Computed values

zinc-blende GaSb by r2SCAN+rVV10 (remark: without LO-TO splitting) → highest optical phonon frequency at Γ 227 cm-1; vs expt.: highest zone-centre phonon 226 cm⁻¹ (by Raman scattering, on a bulk sample)
C15 HfV2 by MS2 → lattice parameter along the a axis 7.267 Å; vs expt.: a = 7.37 Å (hydrogen-free compound)
Pd2HfGa (space group Fm-3m) by r2SCAN+D3 → lattice parameter along the a axis 6.343 Å
α-MoO3 by RPBE (remark: it relaxed far from the starting structure) → highest zone-center phonon frequency with LO-TO splitting 1015 cm-1
cubic Sc2O3 (space group Ia-3) by MS2 → calculated energy band gap 4.35 eV; vs expt.: band gap 6.0 eV (approximate)
CsLu7Se11 (space group Cmce) by r²SCAN → lattice parameter along the a axis 15.968 Å, b 13.916 Å, unit-cell parameter c 19.604 Å; vs expt.: a = 15.849, b = 13.858, c = 19.509 Å (293 K, diffraction, on the paper's own axes)
TlCl (space group Pm-3m) by r2SCANh → ε_∞ 4.77; vs expt.: electronic permittivity 5.1 (CsCl type, infrared reflectivity oscillator fit)
spinel-type K2Cd(CN)4 by r²SCAN → heat of formation -0.12 eV per atom
chalcopyrite AgInSe2 by AM05 → average volume per atom 27.6 A^3/atom; vs expt.: volume 27.27 Å³/atom (diffraction)
AuCl3 (space group P21/c) by r2SCANh → heat of formation -0.40 eV per atom; vs expt.: formation enthalpy -117.6 kJ/mol (298.15 K)
AlB2-type MnB2 by LAK → longitudinal velocity of sound 8.91 km/s, speed of sound (shear) 5.70 km/s, θ_D 909 K; vs expt.: Debye temperature 630 K (calorimetric, low-temperature heat capacity)
antifluorite Rb2S by vdW-DF2 → lattice parameter along the a axis 7.900 Å; vs expt.: a = 7.65 Å
HgIn2Se4 (space group I-4) by r2SCANh → heat of formation -0.63 eV per atom
NaInO2 (space group R-3m), single point on the r2SCAN geometry by G0W0 from r2SCAN, plus r2SCAN's shift by spin-orbit coupling → calculated direct band gap 4.31 eV; vs expt.: band gap 3.9 eV (powder)
α-BiB3O6 (space group C2) by PBE+D3 → ε_s 9.0; vs expt.: static permittivity 12 (α, single crystal, 298 K, eps11 component, constant stress, impedance method)
CuP2 (space group P2_1/c) by vdW-DF-cx → heat of formation -0.13 eV per atom; vs expt.: formation enthalpy -121 kJ/mol (298 K)